Cd1 Ge1 I4 (space group Pm, No. 6), -0.75% uniaxial strain along [010] | HSE06@PBE | calculated E$_{g}$^dir 2.947 eV
GeSb2Te4, sheet, +4% uniaxial strain along a shortest lattice vector | GGA-PBE | strain energy 8.131 meV/atom | 2D uniaxial stress σ (positive in tension) 2.955 N/m
Hf1 S8 V2 W1 (space group P2/m, No. 10) | r²SCAN | N(E) within ~0.4 eV of E$_{F}$ 0.619 states/eV per atom
Hg1 Li2 Si1 Te4 (space group I-42m, No. 121) | GGA-PBEsol | C33 35.19 GPa | C44 8.36 GPa | VRH Poisson's ratio 0.348 | speed of sound (longitudinal, polycrystalline) 2.851 km/s | transverse wave speed c$_{T}$ in a polycrystalline solid 1.378 km/s | Debye temperature Θ$_{D}$ from the average sound velocity 149.0 K
Bi2 Br1 Eu1 O4 (space group P4/mmm, No. 123), +2.4% biaxial strain in the (001) plane | PET-OMat-S (machine-learned potential) | volume per atom 19.0 A^3/atom [lab value: unstrained Bi2 Br1 Eu1 O4 (P4/mmm): volume 17.46 Å³/atom (diffraction)]
Se1 Sn1, free-standing 2D crystal, -2% biaxial strain in its plane | PW91 | EA 3.46 eV
TaSTe (space group P-6m2) | r2SCAN+rVV10 (remark: doubtful: it includes the strain energy of another functional's geometry) | formation enthalpy -0.74 eV atom⁻¹
wurtzite InAs (space group P63mc) | HSEsol | calculated E$_{g}$^dir 0.398 eV [lab value: InAs (wurtzite, P63mc): band gap 0.48 eV (nanostructure, 10 K, polarized photocurrent spectroscopy)]
Cu2 La1 Sb4 Y1 (space group P4mm, No. 99), -1.2% uniaxial strain along [100] | LDA | volume per atom 22.6 A^3/atom
Nb1 O4 Ti1 (space group I-4m2, No. 119) | GGA-PBE | formation enthalpy -2.78 eV atom⁻¹
Se10 Sn2 Ta2 Ti1 (space group P3m1, No. 156) | vdW-DF-cx | volume per atom 23.6 A^3/atom
Cu1 O8 Zn7 (space group Amm2, No. 38) | AM05 (remark: doubtful: the run may have ended in a false, metastable or unconverged electronic or spin state) | magnetic moment 0.00 μ_B/atom